Q: What does r2SCAN+D3(BJ) give for Cs2S3 (Cmc2_1)?
A: The electron band mass is 0.68 m₀.

Q: What does DFT (LDA) give for KNaCl2 (P-3m1)?
A: The hole effective mass (harmonic mean over directions) is 1.204 m₀.

Q: What does DFT (PBEsol) give for Sc2O3 (R-3c) (+2% uniaxial strain along [0001]) (remark: without LO-TO splitting)?
A: The ω_max(Γ) is 634 cm⁻¹.
In the lab, unstrained Sc2O3 (Ia-3) shows a highest zone-centre phonon of 669 cm⁻¹ (powder, Raman).

Q: What does MACE-MPA-0 (machine-learned potential) give for Na6CO (P-6m2) (remark: without LO-TO splitting)?
A: The ω_max(Γ) is 299 cm⁻¹.

Task: estimate the HSE06@PBE result for AlB5N5P (Amm2).
Answer: calculated minimum direct energy gap 2.123 eV

Q: What does DFT (PBEsol) give for ZrPbO3 (Amm2) (+1.12% shear strain between [001] and [010])?
A: The calculated minimum direct energy gap is 2.746 eV.

Task: estimate the DFT (PBEsol) result for 1T-WS2 (P-3m1) (at 1 GPa).
Answer: mean density of states in a window of roughly ±0.2 eV centred on E_F 0.374 states/eV per atom and mean Fermi speed 4.511 10⁵ m/s

Task: estimate the PET-MAD-S 1.6 (machine-learned potential) result for ordered Hf0.25Zr0.5Ti0.25Si2 (Cm).
Answer: volume per atom 16.0 Å3/atom

Task: estimate the DFT (r2SCAN) result for Zn3Se2Te (P-3m1) (on the lattice of Sn3Se2Te).
Answer: calculated band-gap energy 0.00 eV

Task: estimate the DFT (LDA) result for Ta2LuYO8 (P2).
Answer: volume per atom 11.5 Å3/atom

Q: What does DFT (PBEsol) give for InAu2Ag (F-43m) (remark: without LO-TO splitting)?
A: The ω_max(Γ) is 135 cm⁻¹.

Q: What does DFT (PBE) give for a two-dimensional crystal of WTaS4 (remark: without LO-TO splitting)?
A: The ω_max(Γ) is 393 cm⁻¹.

Q: What does WC give for high quartz (SiO2) (+1.5% uniaxial strain along [1-100], other dimensions held)?
A: The calculated minimum direct energy gap is 6.304 eV.
When unstrained SiO2 (P42/mnm) is measured, the optical gap is 8.75 eV (single crystal, 290 K, optical absorption threshold).

Q: What does DFT (PBE) give for a two-dimensional crystal of ordered W0.5Mo0.5Se1.5Te0.5 (+0.75% uniaxial strain in its plane, at right angles to a shortest lattice vector)?
A: The lattice parameter along the a axis is 3.368 Å, the unit-cell edge length b is 5.882 Å, the ⟨d_NN⟩ is 2.577 Å, the separation of the outermost nuclei along the surface normal is 3.549 Å, the shortest Te nearest-neighbour distance is 2.716 Å and the d_max from Te to its first coordination shell is 2.732 Å.

Q: What does DFT (PBE) give for Ta2SiGe (Pmmm) (at 3 GPa)?
A: The mean density of states in a window of roughly ±0.2 eV centred on E_F is 0.422 states/eV per atom and the mean Fermi speed is 7.849 10⁵ m/s.

Task: estimate the DFT (LDA) result for La2O3 (Pnma) (remark: doubtful: it includes the strain energy of another functional's geometry).
Answer: E_form -3.70 eV/atom
Experimentally, La2O3 (A-type, P-3m1) has a formation enthalpy of -1793.7 kJ/mol (298 K).

Task: estimate the DFT (PBEsol) result for BaPbTi2O6 (Fm-3m).
Answer: volume per atom 12.3 Å3/atom

Q: What does revPBE give for LiInTe2 (P-4m2)?
A: The calculated minimum direct energy gap is 0.855 eV.
Experimentally, LiInTe2 (chalcopyrite, I-42d) has a band gap of 1.46 eV.

Q: What does HSE06@PBE give for Cd2SeTe (P3m1)?
A: The calculated minimum direct energy gap is 0.862 eV.

Q: What does PBE+rVV10L give for P2Se5 (Fdd2)?
A: The electron band mass is 0.51 m₀.

Task: estimate the rigid-ion Morse (force field) result for Mg2Zn3O5 (R3m) (+2.4% biaxial strain in the (0001) plane, other dimensions held).
Answer: E(ε) − E(0) 12.80 meV per atom and direction-averaged in-plane stress σ_ip (positive for tension) 6.828 GPa

Task: estimate the SevenNet-l3i5 (machine-learned potential) result for a two-dimensional crystal of FeI2 (-2.4% biaxial strain in its plane).
Answer: E(ε) − E(0) -12.79 meV per atom and average in-plane stress (tensile positive) 1.597 N/m

Task: estimate the r2SCAN0 result for InCdGaO4 (R3m).
Answer: calculated minimum direct energy gap 3.281 eV

Task: estimate the DFT (PBE) result for ScNaK2F6 (P4/mmm) (-0.8% biaxial strain in the (110) plane).
Answer: lattice parameter along the a axis 6.122 Å, c lattice constant 4.244 Å, mass per unit volume 2.715 g/cc, ⟨d_NN⟩ 2.237 Å, shortest Sc nearest-neighbour distance 1.987 Å and d_max from Sc to its first coordination shell 2.122 Å

Task: estimate the DFT (r2SCAN) result for Sn2Fe6Ti3C (P-3m1) (remark: doubtful: it includes the strain energy of another functional's geometry).
Answer: E_form 0.26 eV/atom

Q: What does DFT (PBE) give for ZnNi2Ti (Pmmm)?
A: The bulk modulus B_0 is 146 GPa.

Q: What does RPBE give for ZrLi4S3O (Cmc2_1) (remark: doubtful: it includes the strain energy of another functional's geometry)?
A: The E_form is -1.61 eV/atom.

Q: What does DFT (PBEsol) give for Pb3La4 (I-43d)?
A: The E_form is -0.64 eV/atom.
Measurements on it find a formation enthalpy of -489.1 kJ/mol (300 K, direct isoperibol calorimetry).

Task: estimate the DFT (PBE) result for VTi3B4 (Pm).
Answer: min. optical phonon freq. at Γ (imag. as negative) 254.3 cm⁻¹

Q: What does DFT (PBEsol) give for ZrNbW2N4 (Pmm2) (-0.5% biaxial strain in the (001) plane)?
A: The volume per atom is 10.4 Å3/atom.

Task: estimate the PET-MAD-S 1.6 (machine-learned potential) result for rock salt NbC (Fm-3m) (+0.8% biaxial strain in the (001) plane).
Answer: E(ε) − E(0) 2.222 meV per atom and direction-averaged in-plane stress σ_ip (positive for tension) 4.048 GPa

Task: estimate the rigid-ion Morse (force field) result for TiSiO4 (Cmmm).
Answer: Voigt–Reuss–Hill shear modulus 128.8 GPa and E_VRH 332.9 GPa